Within DFT-PBEsol, BaPbZr2O6 (space group Pmm2) (remark: without LO-TO splitting) is found to have a maximum zone-center phonon frequency (no LO-TO splitting) of 705 cm-1.

Within PET-OMat-S (machine-learned potential), tetragonal Al<sub>2</sub>NiNb (space group No. 119) (remark: without LO-TO splitting) is found to have a maximum zone-center phonon frequency (no LO-TO splitting) of 365 cm-1.

Within MACE-MPA-0 (machine-learned potential), TiMo4Cr3N8 (space group P3m1) (remark: without LO-TO splitting) is found to have a maximum zone-center phonon frequency (no LO-TO splitting) of 614 cm-1.

Within DFT-PBE, tetragonal TaTiC<sub>2</sub> (space group No. 123) (remark: without LO-TO splitting) is found to have a maximum zone-center phonon frequency (no LO-TO splitting) of 622 cm-1.

trigonal Al<sub>2</sub>Ta<sub>3</sub>Ti<sub>3</sub>C<sub>4</sub> (space group No. 164) was studied in PET-MAD-S 1.6 (machine-learned potential) (remark: without LO-TO splitting), where its maximum zone-center phonon frequency (no LO-TO splitting) equals 686 cm-1.

Within revPBE+D3, trigonal CaSr<sub>2</sub>O<sub>3</sub> (space group No. 164) (-1.2% biaxial strain parallel to (0001)) (remark: without LO-TO splitting) is found to have a maximum zone-center phonon frequency (no LO-TO splitting) of 482 cm-1.

Within PET-MAD-S 1.6+D3(BJ) (machine-learned potential), Cd4Pb2S5Te (space group P3m1) (remark: without LO-TO splitting) is found to have a maximum zone-center phonon frequency (no LO-TO splitting) of 290 cm-1.

Within PW91, NaLiC2 (space group Imm2) (remark: without LO-TO splitting) is found to have a maximum zone-center phonon frequency (no LO-TO splitting) of 1877 cm-1.

Within PET-OMat-S (machine-learned potential), orthorhombic Ti<sub>2</sub>VZrSi<sub>4</sub> (space group No. 47) (remark: without LO-TO splitting) is found to have a maximum zone-center phonon frequency (no LO-TO splitting) of 394 cm-1.

In experiments on unstrained BN (hexagonal layered (h-BN), P63/mmc), the highest zone-centre phonon is 1365 cm⁻¹ (powder, Raman spectroscopy). Within PBE+D4, wurtzite BN (+1.2% biaxial strain parallel to (0001)) (remark: without LO-TO splitting) is found to have a maximum zone-center phonon frequency (no LO-TO splitting) of 1106 cm-1.

Within DFT-PBE, cubic OsLiGe<sub>2</sub>O<sub>6</sub> (space group No. 225) (remark: without LO-TO splitting) is found to have a maximum zone-center phonon frequency (no LO-TO splitting) of 808 cm-1.

Within EAM (force field), Fe4CoPtNi2 (space group P4/mmm) (remark: doubtful: it relaxed to a cell whose proportions differ from the given one's by over 8%; without LO-TO splitting) is found to have a maximum zone-center phonon frequency (no LO-TO splitting) of 315 cm-1.

orthorhombic HgCd<sub>4</sub>Te<sub>5</sub> (space group No. 44) was studied in PET-OMat-S (machine-learned potential) (remark: without LO-TO splitting), where its maximum zone-center phonon frequency (no LO-TO splitting) equals 143 cm-1.

monoclinic W<sub>2</sub>InCuO<sub>8</sub> (space group No. 3) was studied in DFT-PBE (remark: without LO-TO splitting), where its maximum zone-center phonon frequency (no LO-TO splitting) equals 838 cm-1.

cubic SnTi<sub>3</sub> (space group No. 225) was studied in DFT-PBEsol (remark: without LO-TO splitting), where its maximum zone-center phonon frequency (no LO-TO splitting) equals 249 cm-1.

Within PW91, B2 RuHf (remark: without LO-TO splitting) is found to have a maximum zone-center phonon frequency (no LO-TO splitting) of 160 cm-1.

monoclinic InZn<sub>2</sub>AgSe<sub>4</sub> (space group No. 6) was studied in PET-MAD-S 1.6 (machine-learned potential) (remark: without LO-TO splitting), where its maximum zone-center phonon frequency (no LO-TO splitting) equals 237 cm-1.

orthorhombic MoZrN<sub>2</sub> (space group No. 25) was studied in SevenNet-0 (machine-learned potential) (remark: without LO-TO splitting), where its maximum zone-center phonon frequency (no LO-TO splitting) equals 566 cm-1.

When BeTe (F-43m) is measured, the highest zone-centre phonon is 461 cm⁻¹ (film, Raman scattering). Within DFT (LDA), wurtzite BeTe (-3.6% biaxial strain parallel to (0001)) (remark: without LO-TO splitting) is found to have a maximum zone-center phonon frequency (no LO-TO splitting) of 545 cm-1.

Within DFT-PBEsol, Sr2AlTaO6 (space group I4/m) (remark: without LO-TO splitting) is found to have a maximum zone-center phonon frequency (no LO-TO splitting) of 858 cm-1.

Within DFT-PBE, rhombohedral HgCdSTe (space group No. 160) (+1.5% biaxial strain parallel to (0001)) (remark: without LO-TO splitting) is found to have a maximum zone-center phonon frequency (no LO-TO splitting) of 240 cm-1.

Within PET-OMat-S (machine-learned potential), trigonal Al<sub>3</sub>Cu<sub>2</sub> (space group No. 164) (remark: without LO-TO splitting) is found to have a maximum zone-center phonon frequency (no LO-TO splitting) of 344 cm-1.

Within DFT-PBE, cubic Sn<sub>2</sub>Ir (space group No. 225) (P = 4 GPa) (remark: without LO-TO splitting) is found to have a maximum zone-center phonon frequency (no LO-TO splitting) of 157 cm-1.

Within DFT (LDA), Janus SnSSe (space group No. 156) (+0.75% biaxial strain parallel to (0001)) (remark: without LO-TO splitting) is found to have a maximum zone-center phonon frequency (no LO-TO splitting) of 305 cm-1.